DFT results

Calculations on the iridium palladium silicide IrPd5Si3 in I-4m2, #119 with GGA-PBEsol yield an energy of formation of -0.68 eV per atom.

Calculations on the nickel silicide Ni5Si in Cmmm, #65 (-0.8% equibiaxial strain in (001)) with PET-OMat-S (machine-learned potential) yield a volume of 10.6 Å³ per atom.

With HSE, we obtain for reidite (zirconium silicate) (under biaxial strain of +1.5% in the (110) plane, other dimensions fixed) a calculated smallest direct gap of 6.027 eV, a hole mass (harmonic mean over directions) of 1.619 m_e, an energy relative to the unstrained cell of 6.904 meV/atom and a mean in-plane stress, positive in tension of 7.824 GPa.

Calculations on zincblende SiGe (-3.6% uniaxial deformation along [001]) with GFN1-xTB (tight binding) yield an energy relative to the unstrained cell of 7.052 meV/atom and a uniaxial stress, positive in tension of -2.566 GPa.

With BLYP, we obtain for L12 Ni3Pt in Pm-3m, #221 a net moment of 0.57 μB per atom. Measurements on it find a saturation moment per atom of 0.38 μB (Cu3Au type (L1_2), ordered, annealed, ordered; extrapolated to 0 K).

With BEEF-vdW, we obtain for the hafnium zirconium silicide HfZr3Si8 in P-1, #2 a calculated band gap of 0.00 eV.

Calculations on intermetallic Mn2Ga2AlIn in Cm, #8 with BEEF-vdW (remark: doubtful: it includes the strain energy of another functional's geometry) yield an energy of formation of -0.02 eV per atom.

With PET-MAD-S 1.6 (machine-learned potential), we obtain for calcium orthostannate in Pbam, #55 a volume of 13.0 Å³ per atom. In experiments on it, the volume is 13.02 Å³/atom (diffraction).